Calculated properties

formula  space group  case  method  result  experiment
B3 ZnO  -  -2.4% axial strain along [110] at fixed cross-section  HSE06 hybrid DFT  calculated minimum vertical band gap 2.392 eV; E_strained − E_unstrained 4.932 meV per atom; longitudinal stress in uniaxial tension (+) or compression (−) -5.565 GPa  unstrained ZnO (zinc blende, F-43m): band gap 3.27 eV
In2ZrF6  P-3m1  (0001) plane strained biaxially by -1.2%  rVV10  calculated minimum vertical band gap 3.710 eV  -
wurtzite GaP  P63mc  -1.5% biaxial strain in the (10-10) plane  M06-SX  calculated minimum vertical band gap 2.173 eV  GaP (P63mc): band gap 2.19 eV (nanostructure, film, 10 K, photoluminescence excitation)
CdSe  R3m  -  DD-RSH-CAM  calculated minimum vertical band gap 1.939 eV  CdSe (wurtzite, P63mc): band gap 1.75 eV (298 K)
Zr2Pd2AlSb  I-42d  -  GGA-PBEsol  calculated minimum vertical band gap 0.560 eV  -
wurtz-stannite Ag2CdSiS4  -  under +3.6% shear between [010] and [100]  HSE06 hybrid DFT  calculated minimum vertical band gap 2.202 eV; E_strained − E_unstrained 1.463 meV per atom; shear stress 0.576 GPa  unstrained Ag2CdSiS4 (Pmn21): band gap 2.56 eV (powder, diffuse reflectance)
BaHBrCl  Pm  at 1 GPa  DFT-LDA  calculated minimum vertical band gap 4.929 eV  -
Cs3OI  Pm-3m  -  N12  calculated minimum vertical band gap 0.420 eV  -
CsAuCaTe2  Cmme  -  sX-LDA  calculated minimum vertical band gap 2.475 eV  -
SrMgS2O8  R-3  -  RS-DDH  calculated minimum vertical band gap 10.26 eV  -
Y2CS  R3m  -  HSE06 hybrid DFT  calculated minimum vertical band gap 1.073 eV  -
ordered MgSn0.5Ge0.5S3  R3  -  DD-PBE0  calculated minimum vertical band gap 2.074 eV  -